Q: What does r²SCAN give for simple cubic Sb (under 6 GPa pressure)?
A: The lattice parameter a is 3.000 Å, the density is 7.489 g/cm3, the mean nearest-neighbor separation is 3.000 Å, the minimum distance from Sb to its nearest neighbors is 3.000 Å and the d_max from Sb to its first coordination shell is 3.000 Å.
In the lab, Sb (Pm-3m) at ambient pressure shows a = 3.16 Å (diffraction). In the lab, Sb (hex, R-3m) at ambient pressure shows a density of 6.697 g/cm³.

Q: What does r²SCAN+rVV10 give for Ca2 In1 O6 Ta1 (No. 123) (remark: without LO-TO splitting)?
A: The highest optical phonon frequency at Γ is 845 cm-1.

Q: What does PBE give for Ge2 N2 O1 (No. 44) (uniaxial [010] strain of -3%) (remark: doubtful)?
A: The direction-averaged hole mass m_h (harmonic mean) is 1.375 m0.

Task: estimate the PBEsol result for Co2 Cu3 Ni3 (No. 99) ((110) in-plane biaxial strain of +1%) (remark: doubtful).
Answer: electronic density of states near the Fermi level (within about 0.2 eV) 1.065 states/eV per atom, largest local magnetic moment (spin contribution) 1.597 μ_B and E_strained − E_unstrained 1.222 meV atom⁻¹

Q: What does LDA give for CdHg4S5 (I-4m2) (+3% uniaxial strain along [110])?
A: The V/N is 24.8 Å^3/atom.

Task: estimate the optB88-vdW result for La2 O2 Se1 (No. 164) (uniaxial [0001] strain of -1%).
Answer: calculated energy band gap 2.35 eV

Q: What does PBE give for ordered Ga0.6Al0.4P (No. 119) (in the unit cell of Ga3Al2As5)?
A: The calculated minimum direct energy gap is 1.081 eV.

Q: What does PBE0 give for As1 F6 Rb1 (No. 148) (in the unit cell of KAsF6)?
A: The calculated energy band gap is 8.20 eV.

Task: estimate the PBE result for Ge1 Te1 (No. 216).
Answer: density 4.313 g/cm3, mean nearest-neighbor separation 2.925 Å, lattice parameter a 6.756 Å and minimum Ge–neighbor distance d_min 2.925 Å
In the lab, Ge1 Te1 (R3m) shows a density of 6.14 g/cm³.

Q: What does LDA give for Al1 Ni4 Ti1 (No. 216) (remark: doubtful: it includes the strain energy of another functional's geometry)?
A: The E_f is -0.44 eV per atom.

Q: What does HSEsol give for ordered Sn0.2Si0.8 (No. 8) ((001) in-plane biaxial strain of -2.4%)?
A: The calculated minimum direct energy gap is 1.037 eV.

Q: What does rigid-ion Morse (force field) give for ordered Mg0.5Zn0.5O (No. 156) ((0001) in-plane biaxial strain of -3%)?
A: The E_strained − E_unstrained is 11.82 meV atom⁻¹ and the average of the two in-plane principal stresses (tension taken as positive) is -5.659 GPa.

Task: estimate the vdW-DF-cx result for Hf3ZrS8 (P-4m2).
Answer: direction-averaged hole mass m_h (harmonic mean) 0.370 m0

Q: What does PBEsol give for In3GaN4 (P63mc)?
A: The V/N is 14.4 Å^3/atom.

Q: What does MS2 give for SrRh2P2 (I4/mmm)?
A: The V/N is 18.3 Å^3/atom.

Task: estimate the PBEsol result for YTaO4 (P-4m2).
Answer: direction-averaged hole mass m_h (harmonic mean) 1.333 m0

Q: What does PBEsol give for Co1 Ru1 Ta4 (No. 123)?
A: The total DOS at the Fermi energy is 1.020 states/eV per atom, the spin polarization near the Fermi level is -14.90 % and the largest local magnetic moment (spin contribution) is 0.342 μ_B.

Q: What does PBE give for wurtzite GaAs (P63mc)?
A: The V/N is 23.7 Å^3/atom.
In experiments on GaAs (F-43m), the volume is 22.59 Å³/atom (diffraction).

Q: What does r²SCAN give for CuGaS2 (R-3m) (+1.5% biaxial strain in the (0001) plane)?
A: The lattice parameter a is 3.580 Å, the lattice parameter c is 17.20 Å, the density is 5.152 g/cm3, the mean nearest-neighbor separation is 2.511 Å, the minimum distance from Ga to its nearest neighbors is 2.507 Å and the d_max from Ga to its first coordination shell is 2.507 Å.
When unstrained CuGaS2 (gallite, I-42d) is measured, the density is 4.35 g/cm³ (calculated from X-ray cell).

Q: What does PBEsol give for ordered AgGa0.5Al0.5O2 (No. 12) (under 15 GPa pressure)?
A: The V/N is 10.0 Å^3/atom.

Q: What does HSE06 give for Na6SbPTe8 (Amm2)?
A: The calculated minimum direct energy gap is 0.439 eV.

Q: What does PBEsol give for Pt1 Rh1 (No. 123) ((110) in-plane biaxial strain of +0.8%)?
A: The lattice parameter a is 2.721 Å, the lattice parameter c is 3.873 Å, the density is 17.25 g/cm3, the mean nearest-neighbor separation is 2.719 Å, the minimum distance from Rh to its nearest neighbors is 2.719 Å and the d_max from Rh to its first coordination shell is 2.742 Å.

Task: estimate the LDA result for t-ZrO2 (remark: doubtful: it includes the strain energy of another functional's geometry).
Answer: E_f -3.82 eV per atom
In experiments on ZrO2 (α, monoclinic, P21/c), the formation enthalpy is -263.04 kcal/mol (single crystal, 298.15 K).

Task: estimate the r²SCAN result for ordered Ga0.5Al0.5N (No. 160) (R3m-type order, 25% pairs of dissimilar atoms).
Answer: energy per atom referenced to the R3m-ordered phase with 38% unlike pairs 0.734 meV atom⁻¹

Q: What does MACE-MPA-0+D3(BJ) (machine-learned potential) give for O6 Y2 Zn1 Zr1 (No. 14)?
A: The bulk modulus B_0 is 164 GPa.

Q: What does HSE06@PBE give for C1 O4 Sn1 (No. 5)?
A: The calculated minimum direct energy gap is 4.068 eV.

Q: What does PBE+D3 give for ordered AlP0.5As0.5 (No. 156)?
A: The calculated minimum direct energy gap is 1.858 eV.

Task: estimate the LDA result for O6 Sc2 Si1 Zn1 (No. 87) (under 8 GPa pressure).
Answer: electron effective mass 1.26 m0

Q: What does r²SCAN give for B1 Re3 (No. 63) (under 5 GPa pressure)?
A: The d_max from Re to its first coordination shell is 2.235 Å and the volume change is -1.219 %.

Q: What does PBE give for Cu1 Gd1 (No. 221)?
A: The magnetic moment is 3.57 μ_B/atom.

Q: What does LDA give for Ag3CuNi2Sn2 (Pm) (remark: doubtful: it includes the strain energy of another functional's geometry)?
A: The E_f is 0.05 eV per atom.

Q: What does SevenNet-0 (machine-learned potential) give for Ba1 Bi2 Mn1 Nb1 (No. 119)?
A: The V/N is 28.7 Å^3/atom.